Calculated properties

## AgHgSbTe3 [Cc]
GGA-PBE results
volume: 36.4 Å³ per atom

## Rb1 Sb3 Zn3 [Fmmm]
r²SCAN+rVV10 results
volume: 29.6 Å³ per atom

## K1 O2 Yb1 [R-3m]
r²SCAN results
volume: 15.4 Å³ per atom

## B2 Fe2 Th1 [Fddd]
r²SCAN results
volume: 12.7 Å³ per atom

## Ge1 Hf1 V1 [I4/mmm]
r²SCAN results
volume: 16.4 Å³ per atom

## Fe3 Li2 Na1 O6 [C2/m]
r²SCAN results
volume: 9.4 Å³ per atom

## Ca1 N1 Zn1 [P4/nmm]
r²SCAN results
volume: 15.6 Å³ per atom

## palladium trifluoride [P-31c]
r²SCAN results
volume: 12.7 Å³ per atom
experiment: PdF3 (R-3c): volume = 12.78 Å³/atom (diffraction)

## La1 Pt1 Si1 [I41md]
GGA-PBE results
volume: 22.4 Å³ per atom

## Ba4 La1 Li12 [P-6m2]
r²SCAN results
volume: 32.4 Å³ per atom

## Ca1 P2 Se6 V1 [P-31c]
r²SCAN+rVV10 results
volume: 24.6 Å³ per atom

## Hg1 Li2 O4 Si1 [I-42m]
r²SCAN results
volume: 11.1 Å³ per atom

## Heusler Co2TaAl
r²SCAN results
volume: 13.0 Å³ per atom

## GdAu2 [P6222]
r²SCAN results
volume: 21.8 Å³ per atom

## Ag2 P2 Th1 [P-3m1]
r²SCAN results
volume: 21.1 Å³ per atom

## Ba1 O8 P2 Re1 [C2/m]
r²SCAN results
volume: 14.1 Å³ per atom

## Al4 F17 Na5 [Immm]
r²SCAN results
volume: 12.3 Å³ per atom

## iron vanadate-II
r²SCAN+U+rVV10 results
volume: 11.8 Å³ per atom
experiment: volume = 11.86 Å³/atom (diffraction)

## Lu2 S4 Sn1 [Fd-3m]
r²SCAN results
volume: 26.2 Å³ per atom

## arsenic trisulfide [Cm]
vdW-DF-cx results
volume: 22.5 Å³ per atom
experiment: As2S3 (P21/c): volume = 23.14 Å³/atom (diffraction)

## Rh1 Sc1 Si2 [Pnma]
r²SCAN results
volume: 15.1 Å³ per atom
experiment: volume = 15.06 Å³/atom (diffraction)

## Cu1 S2 Sc1 [P3m1]
r²SCAN results
volume: 18.1 Å³ per atom
experiment: volume = 18.40 Å³/atom (diffraction)

## F1 Lu1 O2 Pb1 [Pnma]
r²SCAN+rVV10 results
volume: 16.2 Å³ per atom

## Bi1 Eu2 K1 O1 [P4/mmm]
r²SCAN results
volume: 26.5 Å³ per atom